Simulation summary

| crystal | symmetry | system | theory | remark | result | measured |
|---|---|---|---|---|---|---|
| Mg2ScCrO6 | C2/m, #12 | in the unit cell of Mg2ScMoO6 | PBEsol+DMFT | - | maximum dynamically screened moment of a d shell in the paramagnetic state 1.087 μ_B; largest instantaneous d-shell moment m_inst 1.883 μ_B; quasiparticle mass enhancement 1/Z 2.760 | - |
| PdAg2Se | Cmcm, #63 | - | DFT (PBEsol) | without LO-TO splitting | ω_max(Γ) 255 cm⁻¹ | - |
| PdAuAg2Sn6 | P2 | -1.6% uniaxial strain along [100] | PET-OMat-S (machine-learned potential) | doubtful: it relaxed to a cell whose proportions differ from the given one's by over 8% | energy difference ΔE with respect to the unstrained lattice 0.430 meV atom⁻¹; uniaxial normal stress (compression negative) -0.336 GPa | - |
| Ge2CdO2I2 | C2/m, #12 | - | rVV10 | - | lowest optical-branch frequency at the BZ center (negative for an imaginary mode) -130.4 cm⁻¹ | - |
| Ba2PtAl | R3m, #160 | - | hybrid DFT (HSE06) | - | density of electronic states g(E) within roughly 0.2 eV on either side of the Fermi level 0.924 states/eV per atom; average Fermi velocity 3.128 10⁵ m/s | - |
| TiNbN | P4/nmm | - | DFT (PBEsol) | - | bulk modulus 234 GPa | - |
| Ga4Al2As3Bi3 | P3m1, #156 | - | PET-OMAD-S (machine-learned potential) | - | volume 27.0 Å3/atom | - |
| SrTiPb2O6 | F-43m, #216 | - | DFT (r2SCAN) | - | calculated smallest direct gap 2.256 eV | - |
| RbUF6 | R-3, #148 | - | DFT (PBEsol) | - | formation energy -3.41 eV atom⁻¹ | RbUF6 (C2/m): formation enthalpy = -2720 kJ/mol (298.15 K, solution calorimetry) |
| CuW8 | I4/mmm, #139 | - | DFT (r2SCAN) | - | volume 15.6 Å3/atom | - |
| SrTiH4 | R-3m | at 6 GPa | vdW-DF3-opt2 | - | density of electronic states g(E) within roughly 0.2 eV on either side of the Fermi level 0.337 states/eV per atom | - |
| Mo2Rh3Co3 | Amm2, #38 | - | TM | - | magnetic moment per atom 0.27 μ_B/atom | - |
| C18H10F3NO6S4 | P-1, #2 | at 1 gigapascals | rVV10 | - | calculated smallest direct gap 0.907 eV | - |
| Cd5HgSSe5 | R3, #146 | - | hybrid DFT (HSE06) | - | lattice parameter a 7.485 Å; unit cell dimension c 21.17 Å; ρ_calc 5.770 g/cm³; average nearest-neighbor distance ⟨dNN⟩ 2.618 Å | - |
| Ba2YTaO6 | P4/mmm, #123 | - | MACE-MPA-0 (machine-learned potential) | - | second-order elastic constant C44 54.55 GPa; ν (Hill average) 0.266; vL (polycrystal) 5.716 km s⁻¹; polycrystalline transverse sound velocity 3.227 km s⁻¹; elastic Debye temperature θD 426.0 K | - |
| AgCuInGaSe4 | I-4, #82 | +3% biaxial strain parallel to (100) | DFT (PBEsol) | - | energy difference ΔE with respect to the unstrained lattice 7.437 meV atom⁻¹; mean in-plane stress (negative in compression) 1.650 GPa | - |
| Cu2VSeO3 | Cm, #8 | - | LDA+U | - | magnetic moment per atom 0.14 μ_B/atom | - |
| HgZnSi2O6 | P3m1, #156 | - | MACE-MPA-0 (machine-learned potential) | - | formation energy -1.53 eV atom⁻¹ | - |
| C | C2/m, #12 | +0.5% [100] uniaxial strain | DFT (PBEsol) | - | volume 6.1 Å3/atom | unstrained C (Fd-3m): volume = 5.67 Å³/atom (293 K, diffraction) |
| C5H10N2NiO8 | P-1 | at 2 GPa | r2SCAN+rVV10 | - | lowest optical-branch frequency at the BZ center (negative for an imaginary mode) 43.03 cm⁻¹ | - |
| V2Fe2PtNi3 | I4mm | - | DFT (r2SCAN) | - | second-order elastic constant C13 156.7 GPa; second-order elastic constant C33 333.1 GPa; second-order elastic constant C44 126.0 GPa; largest single-site spin moment (m_max) 3.034 μ_B; ν (Hill average) 0.308; vL (polycrystal) 5.658 km s⁻¹ | - |
| CaPt3CuB | P6/mmm, #191 | - | SevenNet-0 (machine-learned potential) | - | G_VRH 39.27 GPa; isotropic Young's modulus in the Voigt–Reuss–Hill (VRH) scheme 108.2 GPa; second-order elastic constant C11 201.5 GPa; second-order elastic constant C12 122.9 GPa; second-order elastic constant C13 119.2 GPa; second-order elastic constant C33 209.0 GPa | - |
| ScB3N4 | P-43m, #215 | chemically ordered, P-42m | DFT (LDA) | doubtful: a label or description may not fit the structure that was computed | energy relative to the P-43m ordering 0.000 meV atom⁻¹ | - |
| KBiSTe | R3m, #160 | - | DFT (LDA) | - | formation energy -0.81 eV atom⁻¹ | - |